H2MnO2, sheet, ε_biax = +1% in plane by PBEsol => height between the outermost atoms 4.033 Å, shortest distance from Mn to its first shell of neighbours 2.182 Å, longest distance from Mn to its first shell of neighbours 2.182 Å
SrAg4PBi [R3m, No. 160] by PBE (remark: doubtful: it includes the strain energy of another functional's geometry) => energy of formation -0.20 eV per atom
hexagonal WC [P-6m2], +3% biaxial strain in the (0001) plane by PBE => volume 11.1 Å³ per atom [observed: unstrained WC (P-6m2): volume 10.32 Å³/atom (diffraction)]
ordered Mg0.5Zn0.5Se [Cm, No. 8] by mBJ => hole mass (harmonic mean over directions) 0.604 m_e
Gd2ZnSb2 (gadolinium zinc antimonide) [Ibam, No. 72] by PBE+U => volume 27.3 Å³ per atom
Ba2CoTaO6 (barium cobalt tantalum oxide) [P4/mmm, No. 123], P = 12 GPa by PET-OMat-S (machine-learned potential) => volume 12.7 Å³ per atom
Sc2GaAlO6 [R3], +2.25% shear strain between [0001] and [1-100] by PBE (remark: doubtful) => hole mass (harmonic mean over directions) 1.555 m_e
LaAlZrO5 [Amm2], at 6 GPa by r2SCAN => volume 14.7 Å³ per atom
Rb4PtPdF12 (rubidium platinum palladium fluoride) [R-3m, No. 166] by PET-MAD-S 1.6 (machine-learned potential) => volume 17.3 Å³ per atom
GeBiSb3Se7 [P3m1, No. 156] by SCAN (remark: doubtful: it includes the strain energy of another functional's geometry) => energy of formation -0.24 eV per atom
CsInClBr [P4mm, No. 99] by vdW-DF-cx => volume 32.1 Å³ per atom
Ni6GaSi (nickel gallium silicide) [P4/mmm, No. 123], uniaxial strain ε = -1% along [110] by LDA => mean transverse strain 0.308 %